Calculated properties

crystal	symmetry	case	functional	remark	result	measured
Ti<sub>2</sub>V<sub>3</sub>C<sub>5</sub>	C2/m	-	anisotropic Eliashberg theory in r²SCAN	-	superconducting transition temperature from anisotropic Eliashberg theory in r2SCAN, including any correction for spin-orbit coupling 6.7 K	-
Pd<sub>2</sub>PtGe<sub>6</sub>	P4/mbm	spin polarization neglected	r2SCAN meta-GGA	-	volume 17.6 Å^3/atom	-
paraelectric lithium niobate	-	-	the Bethe-Salpeter equation (on r²SCAN's bands)	-	Bethe-Salpeter binding energy E<sub>b</sub> of the first singlet exciton 0.430 eV; singlet–triplet exchange splitting of the lowest exciton 45.4 meV; polarization-maximized oscillator strength of the lowest bright excitonic transition 0.7 per nm³; total oscillator strength per unit volume of the lowest-energy bright exciton 0.48 per nm³; offset above S<sub>1</sub> of the lowest singlet exciton that is not optically dark 157 meV; splitting between the lowest singlet exciton and the first bright exciton 157 meV	-
Ga<sub>6</sub>GeAs<sub>4</sub>TeSe<sub>4</sub>	P1	-	r2SCAN meta-GGA	-	total magnetic moment per atom 0.00 μB/atom	-
yttrium oxyorthogermanate	C2/m	-	r2SCAN meta-GGA	-	total magnetic moment per atom 0.00 μB/atom	-
HT-lithium cobalt oxide	-	temperature: 300	r2SCAN meta-GGA	-	κ<sub>ph</sub> ∥ c (300 K, BTE, r2SCAN) 8.28 W m⁻¹ K⁻¹	thermal conductivity 4 W/(m K) (polycrystal, 280 K, steady-state)
MgTiNi<sub>2</sub>Bi<sub>2</sub>	R3m	-	r2SCAN meta-GGA	-	total magnetic moment per atom 0.00 μB/atom	-
CrKr<sub>2</sub>F<sub>10</sub>	R-3m	-	r²SCAN+rVV10	-	volume 17.1 Å^3/atom	-
ordered Cd<sub>0.5</sub>Zn<sub>0.5</sub>P<sub>2</sub>	Pc	-	HSEsol	-	volume 21.0 Å^3/atom	-
Bi<sub>2</sub>SnS<sub>4</sub>	R-3m	wavelength: 940, thickness: 800, diameter: 10, bias: 2.8, gap: HSE06, bands: hse06	AMSET (on HSE06's bands)	-	electron mobility (μ<sub>e</sub>) in the PD 113.0 cm²/Vs; μ<sub>h</sub> (photodiode) 44.8 cm²/Vs	-
ZrNb<sub>5</sub>InSb	Pmm2	-	r²SCAN+rVV10	-	mass density 8.67 g/cm^3; cohesive energy E<sub>c</sub> 5.87 eV/atom; total density of states (TDOS) at E<sub>F</sub> 1.245 per eV per atom	-
TlAgZn<sub>2</sub>As<sub>2</sub>S<sub>6</sub>	I222	-	HSE06 hybrid DFT	-	computed band gap E<sub>g</sub> 2.36 eV	-
MoTe<sub>3</sub>O<sub>9</sub>	P31c	-	r²SCAN+rVV10	-	volume 14.2 Å^3/atom	-
Th5In3B	P63/mcm	-	DFT (PBEsol)	-	ΔE<sub>f</sub> -0.26 eV/atom	-
KNaLiAs	P-3m1	-	r2SCAN meta-GGA	-	total magnetic moment per atom 0.00 μB/atom	-
MnFeGe2	P21	(110) surface	r2SCAN meta-GGA	-	surface energy γ 0.95 J m-2	-
NaBaN	P2<sub>1</sub>3	-	r2SCAN meta-GGA	-	modulus of rigidity (G) 17 GPa; Young's modulus 46 GPa	-
Ru<sub>3</sub>IrHgSb<sub>9</sub>Te<sub>3</sub>	R3	temperature: 300	r2SCAN meta-GGA	-	max. principal κ<sub>L</sub> (300 K, BTE, r2SCAN) 5.70 W m⁻¹ K⁻¹; average lattice thermal conductivity κ<sub>L</sub> at 300 K without isotope scattering (Boltzmann transport equation, r2SCAN) 5.65 W m⁻¹ K⁻¹; τ<sub>4ph</sub>⁻¹/τ<sub>tot</sub>⁻¹ for heat-carrying modes (r2SCAN-BTE, T = 300 K) 7.3 %; cutoff MFP giving half of the total lattice thermal conductivity at 300 K by the BTE with the r2SCAN meta-GGA 95.8 nm; aa component of the lattice thermal conductivity tensor at 300 K (BTE with r2SCAN force constants) 5.46 W m⁻¹ K⁻¹; lattice thermal conductivity along the b axis at 300 K (BTE, r2SCAN) 5.46 W m⁻¹ K⁻¹	-
LaY<sub>3</sub>Rh<sub>3</sub>PtSbTe<sub>3</sub>	Amm2	(120) surface	r²SCAN+rVV10	-	surface energy γ 1.20 J m-2	-
NbO2	P21/c	-	optB86b-vdW	-	total magnetic moment per atom 0.00 μB/atom	-
ordered Hf<sub>1.5</sub>Ti<sub>0.5</sub>ON<sub>2</sub>	Ibca	(110) surface	r2SCAN meta-GGA	-	surface energy γ 1.60 J m-2	-
MgRh<sub>2</sub>Se<sub>4</sub>	Fd-3m	(311) surface	r²SCAN+rVV10	may be polar	surface energy γ 1.05 J m-2	-
TlFeF<sub>4</sub>	P2<sub>1</sub>/m	-	r²SCAN+U	without LO-TO splitting	ω<sub>max</sub>(Γ) 555 cm-1	-
La<sub>2</sub>Rh<sub>3</sub>PdGe<sub>4</sub>	P-4m2	-	linear response in r²SCAN	-	EPC constant λ 0.86	-